We ran r2SCAN+U ΔSCF, scaled to measurement on Sr$_{2}$MgB$_{2}$O$_{6}$ (C2/m, #12) and found that its estimated lowest 4f→5d absorption energy of Ce³⁺ is 3.52 eV.
When strontium hafnate (Pnma, #62) is calculated with PBEsol ΔSCF, scaled to measurement, the estimated lowest 4f→5d absorption energy of Ce³⁺ is 4.18 eV.
When gadolinium oxyhydride (F-43m, #216) is calculated with r2SCAN+U ΔSCF, scaled to measurement, the estimated lowest 4f→5d absorption energy of Ce³⁺ is 2.49 eV.
When GdRbO$_{2}$ (R-3m, #166) is calculated with PBEsol ΔSCF, scaled to measurement, the estimated lowest 4f→5d absorption energy of Ce³⁺ is 2.37 eV.
We ran PBEsol ΔSCF, scaled to measurement on BaI2·2H2O (C2/c) and found that its estimated lowest 4f→5d absorption energy of Ce³⁺ is 4.30 eV.
When Sr$_{2}$Cs$_{3}$Cl$_{7}$ (I4/mmm, #139) is calculated with r2SCAN+U ΔSCF, scaled to measurement (remark: in a strongly distorted host), the estimated lowest 4f→5d absorption energy of Ce³⁺ is 3.66 eV.
We ran PBEsol ΔSCF, scaled to measurement on orthorhombic barium orthosilicate (Pnma, #62) and found that its estimated lowest 4f→5d absorption energy of Ce³⁺ is 3.87 eV.
When BZBP (Pmn2$_{1}$, #31) is calculated with r2SCAN+U ΔSCF, scaled to measurement, the estimated lowest 4f→5d absorption energy of Ce³⁺ is 4.01 eV.